First-principles data

PBEsol run on Ni2AuIn3 (Cccm), at a pressure of 2.5 GPa finished: mean atomic volume = 18 Å³/atom
r²SCAN run on CrNi3Tl2Se4 (P-4m2) (remark: doubtful) finished: magnetic moment = 0.4 μ_B/atom
PBEsol+D3(BJ) run on In2Al2PSbAs2 (C2) finished: effective mass of electrons = 0.05 m₀
rev-vdW-DF2 run on Mn5Si3 (P63/mcm), biaxially strained by +3% in the (0001) plane finished: mean density of states in a window of roughly ±0.4 eV centred on EF = 1.163 states/eV per atom
PBE run on NbZr2O6 (P-3m1) (remark: without LO-TO splitting) finished: ω_max(Γ) = 552 cm^-1
LDA run on WMo3N4 (P-6m2), -4.5% uniaxial strain along [0001] finished: mean density of states in a window of roughly ±0.2 eV centred on EF = 0.362 states/eV per atom, E_strained − E_unstrained = 47.26 meV atom⁻¹, uniaxial tensile stress (negative in compression) = -33.84 GPa
SevenNet-0 (machine-learned potential) run on Rb4SnPtBr12 (P-3m1) (remark: without LO-TO splitting) finished: ω_max(Γ) = 202 cm^-1
WC run on IrAl (Pm-3m), on the lattice of CoAl finished: mean density of states in a window of roughly ±0.2 eV centred on EF = 0.169 states/eV per atom, average Fermi velocity = 6.049 10⁵ m/s
PET-MAD-S 1.6+D3(BJ) (machine-learned potential) run on 21R-SiC (R3m), uniaxial strain ∥ [0001]: +1.5% finished: mean atomic volume = 10 Å³/atom [observed: unstrained SiC (P3m1): volume = 10.33 Å³/atom (diffraction)]
PBEsol run on ScAuP (P-62m) finished: mean atomic volume = 17 Å³/atom
PBEsol run on La3ReO8 (Cmcm), +0.5% uniaxial strain along [100] finished: a = 8.670 Å, unit cell dimension b = 12.29 Å, c = 6.204 Å, density = 7.345 g/cm³, mean distance to the closest neighbouring atom = 2.076 Å, shortest bond length from Re to its first coordination sphere = 1.842 Å
MACE-MPA-0 (machine-learned potential) run on Pt4GeSi (C2/m) finished: lowest optical-branch frequency at the BZ center (negative for an imaginary mode) = -28.42 cm^-1